Simulation summary

PbI2 in P3m1, sheet, 1 layer by HSE12 => computed energy gap 3.54 eV [measured: PbI2 (R-3m): band gap 2.98 eV (film, 1 layer, scanning tunnelling spectroscopy)]
Pd4Cu3Ga2, film, in (10-10) orientation,, ~7 Å thick, indexed on the ordered crystal's axes by HISS => computed energy gap 0.00 eV
La2Cu2GeSn in P-6m2 by r²SCAN+SOC => computed energy gap 0.00 eV
Ba2MnNiAs2N in P1 by HSE06 hybrid DFT (remark: doubtful) => computed energy gap 0.00 eV
GaAl4As5 in I-4m2, (100) face, 4.0 Å thick film by r2SCAN meta-GGA => computed energy gap 2.23 eV
NbCu2 in P6/mmm, (10-10) face, 11.0 Å thick film by HSE06 hybrid DFT => computed energy gap 0.00 eV
W8Ru in I4/mmm by DFT-LDA => computed energy gap 0.00 eV
MgZrNi2 in Amm2, (010) face, 5.0 Å thick film by DFT-LDA => computed energy gap 0.00 eV
Ag4SiGeSe2Te4 in Cm by DFT (PBEsol) (remark: doubtful: the gap is so narrow that the bands may be crossed or inverted) => computed energy gap 0.03 eV
Ca2V2O7 in C2/m by DD-r²SCANH => computed energy gap 6.34 eV [measured: Ca2V2O7 (P-1): band gap 2.67 eV (powder, UV-visible absorption edge)]
In2Ga6Se7S in Cm, ultrathin sheet, 1-layer slab by HISS => computed energy gap 3.01 eV
TiRe2S3Se3 in Cm by DFT-LDA => computed energy gap 0.16 eV
TiNb4C4 in I4/m, (001) face, 4.4 Å thick film by HSE12s => computed energy gap 0.00 eV
MnRuRh2Ga2 in Cm by r2SCAN meta-GGA => computed energy gap 0.00 eV
CrN in I4/m, (101) face, 8.5 Å thick film by PBEsol+DMFT => computed energy gap 0.00 eV
MgMn2F6 in R-3 by PBEsol+DMFT => computed energy gap 6.70 eV
Al2CS in I-42d, (110) face, 5.3 Å thick film by HSE06 hybrid DFT => computed energy gap 1.73 eV
Y6CuSe3S2 in C2/m, (010) face, 11.9 Å thick film by HSE06 hybrid DFT => computed energy gap 0.00 eV
Y2Rh2In in Immm, (010) face, 8.7 Å thick film by r²SCAN+D3(BJ) => computed energy gap 0.00 eV
Pt2PdIn4 in R-3m by HISS => computed energy gap 0.00 eV
YScS3 in Cmcm by AM05 => computed energy gap 0.33 eV
Ta2W2O11 in R-3m by HISS => computed energy gap 5.09 eV
Cs4HgP2 in R-3m, (11-20) face, 12.2 Å thick film by DFT (PBEsol) => computed energy gap 0.55 eV
Pt4Cu3Sn in I4/mmm, (100) face, 4.0 Å thick film by r2SCAN meta-GGA => computed energy gap 0.00 eV
WInO4 in Cmmm by DFT (PBEsol) => computed energy gap 0.00 eV
Hf2V2C3 in C2/m, (001) face, 10.0 Å thick film by HSE06 hybrid DFT => computed energy gap 0.00 eV
KCO2H in Cmcm, (100) face, 11.7 Å thick film by HISS => computed energy gap 7.03 eV
BaPbO2 in Pmc21 by rSCAN => computed energy gap 1.96 eV
Cs2MnBr6 in Fm-3m, (110) face, 11.2 Å thick film by HISS => computed energy gap 1.43 eV
Fe5Al2 in R-3m, (0001) face, 11.6 Å thick film by HSE06 hybrid DFT => computed energy gap 0.00 eV
V2Au in Fmmm by HSE06 hybrid DFT => computed energy gap 0.00 eV
Hf2Au8Zn in Immm, (001) face, 19.0 Å thick film by HSE06 hybrid DFT => computed energy gap 0.00 eV